Crystal  Symmetry  experiment  Method  Result
CoPtGe4  R-3m  -  r2SCAN+rVV10  calculated E_g 0.0 eV
Sr2Fe3O3S2  Pbam  ordered moment = 3.6 μB (for Fe, 2 K, neutron powder diffraction)  HSE  largest atomic spin magnetic moment 3.489 μ_B